Computed values

| Compound | Symmetry | measured | Method | Remark | ΔHf [eV per atom] |
|---|---|---|---|---|---|
| Sc3AuZn3Si2 | P-62m | - | r2SCAN+SOC | - | -0.7 |
| Ti3Pt3Ge2Pb | I-4m2 | - | rev-vdW-DF2 | doubtful: it includes the strain energy of another functional's geometry | -0.7 |
| Ba3Ta2O8 | R-3m | - | HSE06 | - | -3.1 |
| WC-type ZrS | P-6m2 | - | PBEsol | - | -1.8 |
| BaAlAs2O8 | P-3m1 | - | HSE06 | - | -1.8 |
| MoPt2-type VPt2 | Immm | formation enthalpy = -0.3856 eV/atom (direct synthesis calorimetry at 1473 K) | HSE06 | - | -0.6 |
| HfAuNiZn | F-43m | - | PBEsol | - | -0.4 |
| TiRuRhIn | F-43m | - | PBEsol | - | -0.6 |
| ordered K0.5Na0.5CaClBr2 | Amm2 | - | PBEsol | - | -2.1 |
| Ba2AgP | R-3m | - | LDA | doubtful: it includes the strain energy of another functional's geometry | -0.6 |
| Li2LaBiTe4 | P2/m | - | PBEsol | - | -0.9 |
| Mo2Ru | P-3m1 | - | r²SCAN | - | 0.2 |
| YScAlN3 | C2/m | - | SCAN+rVV10 | doubtful: it includes the strain energy of another functional's geometry | -1.8 |
| TiPd3Si8 | Pm-3m | - | MS-B86bl | - | -0.1 |
| Ti3CuB4 | Pmmm | - | r2SCAN+rVV10 | doubtful: it includes the strain energy of another functional's geometry | -0.9 |
| NbGa | Cmcm | - | LDA | - | -0.4 |
| AgBS2 | C2/c | - | r2SCAN+rVV10 | doubtful: it includes the strain energy of another functional's geometry | -0.3 |
| TiVC | Pmn2_1 | - | LDA | - | -0.6 |
| Cs2NaInCl4 | P2/m | - | rSCAN | doubtful: it includes the strain energy of another functional's geometry | -1.8 |
| SnPbSi2O8 | Cmm2 | - | LDA | doubtful: it includes the strain energy of another functional's geometry | -2.2 |
| YPdGa6 | P4/mmm | - | PBEsol | - | -0.5 |
| NaPSe2 | R-3m | - | RPA@r2SCAN | - | -0.4 |
| NbPd | Pmma | - | PBEsol | - | -0.3 |
| CaMg2Cd2 | I4/mmm | - | PET-OMat-S (machine-learned potential) | - | -0.2 |